Task: estimate the CHGNet 0.3.0 (machine-learned potential) result for Ge [C2/m, no. 12].
Answer: lowest optical phonon frequency at Γ (imaginary shown as negative) 29.31 cm^-1

Q: What does PBEsol+DMFT give for Ga2Fe5Cr [I4/mmm, no. 139]?
A: The maximum dynamically screened moment of a d shell in the paramagnetic state is 1.983 μ_B and the largest equal-time local magnetic moment of any d shell is 2.416 μ_B.

Task: estimate the DFT (PBEsol) result for PbMn7 [Fm-3m, no. 225] (remark: doubtful).
Answer: volume 12.6 Å³/atom

Q: What does r2SCAN meta-GGA give for Os2Y2CGe2 [C2/m, no. 12]?
A: The volume is 17.6 Å³/atom.

Task: estimate the r2SCAN meta-GGA result for MoZrSi2C4 [P3m1, no. 156] (P3m1 ordered phase, 30% dissimilar pairs) (remark: doubtful: the average over energy may be far from the value at the Fermi level itself, and can even change the other way).
Answer: DOS within ~0.4 eV of E_F 0.326 states/eV per atom

Task: estimate the SCAN result for IrNb [P4/mmm, no. 123].
Answer: DOS within ~0.2 eV of E_F 0.737 states/eV per atom and mean magnitude of the group velocity on the Fermi surface 6.563 10⁵ m/s

Task: estimate the r2SCAN+rVV10 result for C4H12F4O2Se2Pb2 [P-1] (at 4.5 GPa) (remark: doubtful).
Answer: electron effective mass 0.98 m₀

Task: estimate the MACE-MPA-0 (machine-learned potential) result for Cu2PdMg4 [R-3m, no. 166].
Answer: C44 28.29 GPa, Poisson's ratio from the Hill-averaged bulk and shear moduli 0.282, longitudinal sound speed in the polycrystalline material 4.527 km s⁻¹, polycrystalline transverse sound velocity 2.494 km s⁻¹ and Θ_D (elastic) 317.5 K

Task: estimate the TPSS result for RuTiHf2 [P4/mmm, no. 123] (ε_biax = +1.5% in the (001) plane).
Answer: volume 18.3 Å³/atom

Task: estimate the DFT-LDA result for Rh3Cr [Pm-3m, no. 221] (ε_biax = -2% in the (001) plane).
Answer: volume 12.5 Å³/atom

Task: estimate the SCAN+rVV10 result for GaVO4 [I41/a].
Answer: electron effective mass 1.90 m₀

Task: estimate the DFT (PBEsol) result for Nb2MoNi [Fm-3m].
Answer: DOS within ~0.2 eV of E_F 1.182 states/eV per atom and mean magnitude of the group velocity on the Fermi surface 3.284 10⁵ m/s

As measured, AlSb (F-43m) has a hole mass of 0.4 m_e (mean value).
Task: estimate the r2SCAN meta-GGA result for AlSb.
Answer: hole effective mass (harmonic mean over directions) 0.200 m₀

Q: What does r2SCAN+SOC give for InZr6Hf [Cmmm, no. 65] (Cmmm ordered phase)?
A: The DOS within ~0.4 eV of E_F is 1.139 states/eV per atom.

Task: estimate the MGGAC result for InScSe3 [P21/m, no. 11] (remark: doubtful).
Answer: electron effective mass 0.77 m₀

Task: estimate the HSE06 hybrid DFT result for Au5Ru [C2/m, no. 12].
Answer: computed band gap 0.00 eV

Task: estimate the HSE06 hybrid DFT result for Ce2CN2O2 [P-3m1, no. 164].
Answer: magnetic moment 0.29 Bohr magnetons per atom

Task: estimate the r2SCAN+D3(BJ) result for C18H10Cl2O2S2 [P-1, no. 2] (pressurized to 2 GPa) (remark: doubtful).
Answer: electron effective mass 4.68 m₀

Task: estimate the DFT (PBEsol) result for ReNCl [P4/nmm, no. 129].
Answer: magnetic moment 0.13 Bohr magnetons per atom

In the lab, unstrained Mn2GdSi2 (tetragonal ThCr2Si2-type, I4/mmm) shows a saturation moment per atom of 0.9 μB (5 K, vibrating sample magnetometry).
Q: What does r2SCAN meta-GGA give for Mn2GdSi2 [I4/mmm, no. 139] (+1.6% (001) biaxial strain, out-of-plane dimension fixed) (remark: doubtful: the cells may be in different spin or electronic states, so their differences needn't come from the stated change)?
A: The magnetic moment is 2.75 Bohr magnetons per atom.

Q: What does vdW-DF2 give for Al5InPSb5 [P3m1, no. 156]?
A: The volume is 31.5 Å³/atom.

Experimentally, WHgO4 (C2/c) has a volume of 13.47 Å³/atom (295 K, diffraction).
Q: What does r2SCAN meta-GGA give for WHgO4 [C2/c, no. 15]?
A: The volume is 14.1 Å³/atom.

Q: What does HISS+SOC give for NiCu4Pt2Rh [I4/mmm, no. 139] (ε_biax = -1% in the (001) plane)?
A: The DOS within ~0.2 eV of E_F is 0.569 states/eV per atom, the strain energy per atom is 1.074 meV per atom and the mean in-plane stress σ_∥ (positive = tensile) is -1.427 GPa.

Task: estimate the DFT (PBEsol) result for ordered SnZnSe0.5Te1.5 [Cm, no. 8].
Answer: avg. NN distance at the Zn site (6 neighbors) 2.964 Å